Calculations on neutral V_Lu in zircon-type LuAsO4 (48-atom cell, from the pure elements) with r2SCAN+rVV10 (remark: doubtful: it includes the strain energy of another functional's geometry) yield an E_form of 17.56 eV. Calculations on the (110) surface of LiPS3 (C2/m) (11.3 Å film) with PBE0@PBE yield a calculated min. direct gap of 4.056 eV. Calculations on Sb_Si (site 2 of 5) in trigonal SiC (No. 156) (1 in 20) with DFT-PBEsol yield an a-axis lattice constant of 3.105 angstrom, a c lattice constant of 12.68 angstrom, a mean distance between the dopant and its 4 nearest neighbours of 2.067 angstrom and a ΔV_atom/V_atom of 2.264 %. Calculations on the (001) surface of W2MoSiGe5 (C2) (6.7 Å film) with SevenNet-0 (machine-learned potential) yield an E_surf of 0.87 J m⁻². With DFT-PBEsol, we obtain for the (11-20) surface of Cs2O (R-3m) (10.6 Å film) an ionization potential (IP) of 2.14 eV. With DFT (LDA), we obtain for a sheet of Bi2InSbTe6 (remark: doubtful) an ionization potential (IP) of 5.27 eV. Calculations on a slab model of the (100) surface of ZnZr2 (about 8 Å thick) with DFT-PBE yield an electronic density of states near the Fermi level (within about 0.2 eV) of 1.192 states/eV per atom. With PET-OMat-S (machine-learned potential), we obtain for a (11-20) slab of rhombohedral HgMnTe2 (No. 160) (6.8 Å film) (remark: not the ground state) an E_surf of 0.21 J m⁻². Calculations on a neutral Si interstitial in Ge3Si2 (R-3m) (30-atom cell) with DFT-PBEsol yield a calculated highest occupied to lowest unoccupied eigenvalue gap of 0.000 eV. With DFT-PBE, we obtain for a (10-10) slab of NiAs-type TiS (13.8 Å film) an electronic density of states near the Fermi level (within about 0.2 eV) of 0.866 states/eV per atom. With PBE+D3, we obtain for the (010) surface of Hg2ZnTe3 (Imm2) (6.9 Å film) an E_surf of 0.29 J m⁻². Calculations on α-ZrSi with AM05 yield an electronic density of states near the Fermi level (within about 0.2 eV) of 0.269 states/eV per atom. With GFN1-xTB (tight binding), we obtain for triclinic Sn3GeSi8 (No. 1) a Γ-point frequency of the computational cell's topmost phonon branch of 502.4 1/cm and an E_mix (ref. GeSi2 and SnSi2, both C2/m) of -43.48 meV atom⁻¹. With DFT-r2SCAN, we obtain for neutral Al_Pd in δ-Al3Pd2 (30-atom cell, Al-rich) an E_form of 0.01 eV. With DFT-r2SCAN, we obtain for the (010) surface of In4GaAlN6 (Cm) (5.1 Å film) an E_surf of 1.74 J m⁻². Calculations on a (001) slab of FeSi-type CrSi (4.5 Å film) with DFT-PBEsol (remark: doubtful) yield an avg. NN distance r_NN of 2.246 angstrom, a film thickness (nucleus to nucleus) of 2.739 angstrom and a minimum atomic pair distance r_min of 2.156 angstrom. Calculations on a (100) slab of monoclinic ordered Pt2Ge0.5Si0.5 (No. 12) (13.3 Å film) with r2SCAN+SOC yield a work function φ of 5.02 eV. With DFT-PBEsol, we obtain for anatase-type SnO2 (No. 141) an a-axis lattice constant of 4.015 angstrom, a c lattice constant of 10.26 angstrom, a ρ_calc of 6.051 g/cm³, an avg. NN distance r_NN of 2.065 angstrom and a minimum atomic pair distance r_min of 2.065 angstrom. Measurements on SnO2 (P42/mnm) find a density of 6.95 g/cm³ (298 K). Calculations on a slab model of the (010) surface of TiSi (about 8 Å thick) with DFT-PBE yield a work function φ of 3.58 eV. Calculations on a (001) slab of monoclinic ordered Ge0.4Si0.6 (No. 12) (16.1 Å film, hydrogen-capped) with HSE06@PBE yield an electron affinity χ of 3.46 eV. With LAK, we obtain for orthorhombic Sn2Zn6La2Ge (No. 38) an electronic density of states near the Fermi level (within about 0.4 eV) of 0.174 states/eV per atom. With MACE-MPA-0 (machine-learned potential), we obtain for hexagonal Ni5Gd (No. 191) an atomic volume of 13.8 Å3/atom. When Ni5Gd (P6/mmm) is measured, the volume is 13.79 Å³/atom (diffraction). With DFT-PBE, we obtain for the (10-10) surface of TiO (P-62m) (15.6 Å film) a calculated energy band gap of 0.00 eV. With DFT-PBEsol, we obtain for orthorhombic Zr2HfN3 (No. 71) an a-axis lattice constant of 3.205 angstrom, a lattice parameter b of 4.530 angstrom, a c lattice constant of 9.627 angstrom, a ρ_calc of 9.575 g/cm³, an avg. NN distance r_NN of 2.248 angstrom and a minimum atomic pair distance r_min of 2.230 angstrom.